Simulation summary

cubic SbNa3(110), 10.7-Å-thick slab; r²SCAN+D3(BJ); E_vac − E_CBM: 2.7 eV [lab value: SbNa3 (hexagonal, P63/mmc): electron affinity 2.5 eV (n-type photocathode)]
rhombohedral GaAlO3(11-20) (space group R3c), 7.3-Å-thick slab; HSE06@PBE; valence band maximum below the vacuum level: 8.4 eV
rhombohedral ordered GaP0.5As0.25Sb0.25 (space group R3m); HSE03; calculated energy gap between occupied and unoccupied states: 0.038 eV
monoclinic NbW2Si6 (space group C2/m); PET-MAD-S 1.6 (machine-learned potential); ΔH_f: -0.4 eV per atom
rhombohedral AgInTe2(11-20) (space group R3m), 4.4-Å-thick slab; PW91 (remark: doubtful: it includes the strain energy of another functional's geometry); E_surf: 0.1 J/m²
monoclinic SiO2 (space group Cc); DFT (PBE); unit-cell parameter a: 5.103 angstrom; b-axis length: 8.780 angstrom; cell length c: 8.417 angstrom; calculated density: 2.117 g/cm³; mean distance to the closest neighbouring atom: 1.622 angstrom; conventional unit-cell parameter β: 91.42 deg [lab value: a = 18.54, b = 4.99, c = 23.83 Å (X-ray diffraction, on the paper's own axes), density 2.26 g/cm³ (low tridymite (monoclinic))]
rhombohedral AuCd(11-20) (space group R-3m), 10.5-Å-thick slab; DFT-LDA (remark: doubtful: it includes the strain energy of another functional's geometry); E_surf: 1.1 J/m²
trigonal ordered Ge0.75Si0.25 (space group P3m1); DFT (PBE); unit-cell parameter a: 4.014 angstrom; cell length c: 13.17 angstrom
trigonal Si3Ge2Sn (space group P3m1), Sb_{Sn} defect, 1 out of 4; MACE-MPA-0 (machine-learned potential); substitutional energy: 0.3 eV
CdZn2Te3 (space group P3m1), neutral Te vacancy (next to 4 Zn), 24-atom cell, from the pure elements; DFT (PBEsol); formation energy: 3.0 eV
monoclinic ordered ZrSe1.5S0.5 (space group Cm), nanosheet, 1-layer; PBE+D3(BJ); E_vac − E_CBM: 5.2 eV
TiSi2, (001) surface slab, approximately 8 Å thick; DFT (PBEsol); E_vac − E_F: 3.8 eV
triclinic Cu2Al3 (space group P-1), neutral V_{Cu} defect, 35-atom simulation cell; DFT (PBEsol); average displacement of first-nearest-neighbor atoms away from the defect site: -0.018 angstrom; maximum host-atom displacement: 0.159 angstrom
rhombohedral AlBN2 (space group R3m); HSE06@PBE; calculated VBM–CBM gap: 4.5 eV
orthorhombic Hg2SiO4 (space group Fddd), Sb_{Si} defect, 1 out of 4; vdW-DF-cx (remark: doubtful); net magnetic moment of the simulation cell (spin only): 0.136 μ_B; maximum site-projected spin moment: 0.012 μ_B
Ruddlesden–Popper Li2SrNb2O7 (space group Cmcm), F_{O} defect (site 1 of 4), 1 out of 14; r2SCAN meta-GGA (remark: doubtful); net magnetic moment of the simulation cell (spin only): 0.230 μ_B; maximum site-projected spin moment: 0.101 μ_B
hexagonal ordered W0.125Mo0.875N (space group P-6m2); DFT (PBEsol); unit-cell parameter a: 2.833 angstrom; cell length c: 22.64 angstrom
monoclinic ordered W0.5Mo0.5SSe (space group Pm); DFT-LDA (remark: doubtful: it includes the strain energy of another functional's geometry); ΔH_f: -0.9 eV per atom
Mo2ReS6 (space group Cm), sheet, 2 layers; PBE+D3(BJ); E_vac − E_F: 4.2 eV
trigonal InGa3Al2N6 (space group P3m1), neutral Al_{Ga} defect (site 1 of 3), 36-atom host supercell, chemical potentials taken from the elemental phases; WC (remark: doubtful: it includes the strain energy of another functional's geometry); formation energy: -1.8 eV
PdSeS (space group P21/c), (010) surface, 5.8 Å film; LAK; valence band maximum below the vacuum level: 5.4 eV
tetragonal LuNi2B2C (space group I4/mmm); DFT (PBE); ΔH_f: -0.5 eV per atom
B2 LiHg; DFT (PBE); volume: 19 Å3/atom [lab value: volume 17.76 Å³/atom (diffraction)]
Ba3SrNb2O9 (space group P-3m1); DFT (PBE); unit-cell parameter a: 6.007 angstrom; cell length c: 7.753 angstrom
monoclinic Ge2BiSbTe5(010) (space group Cm), 9.1-Å-thick slab; HSE06 hybrid DFT; calculated VBM–CBM gap: 0.5 eV
InAlPSb (space group P3m1), (11-20) surface, 8.5 Å film; DFT (PBE); E_vac − E_CBM: 3.9 eV
Se (space group Pm-3m); DFT (PBE); density of electronic states g(E) within roughly 0.4 eV on either side of the Fermi level: 0.500 states/eV per atom
PtAl, (001) surface slab, approximately 10 Å thick; r2SCAN meta-GGA; density of electronic states g(E) within roughly 0.2 eV on either side of the Fermi level: 0.274 states/eV per atom
tetragonal ordered Hf0.5Ti0.5O2 (space group I-4m2); HSE06 hybrid DFT; calculated smallest direct gap: 3.997 eV
tetragonal Ru2PtNi2Al5(110) (space group P4/mmm), 4.3-Å-thick slab; r2SCAN meta-GGA; E_surf: 2.0 J/m²
beta-MgCl2; PBE+D3(BJ); compression modulus: 22 GPa
rhombohedral CuInSe2(11-20) (space group R3m), 6.1-Å-thick slab; PET-OMat-S (machine-learned potential); E_surf: 0.3 J/m²